{"formula": "barium titanate (BaTiO₃)", "sg": "Amm2", "xc": "r2SCAN+rVV10", "volume [Å³ per atom]": 12.8, "experiment": "volume = 12.87 Å³/atom (diffraction)"}
{"formula": "Ru2B", "sg": "P63/mmc", "xc": "DFT (r2SCAN)", "volume [Å³ per atom]": 11.3}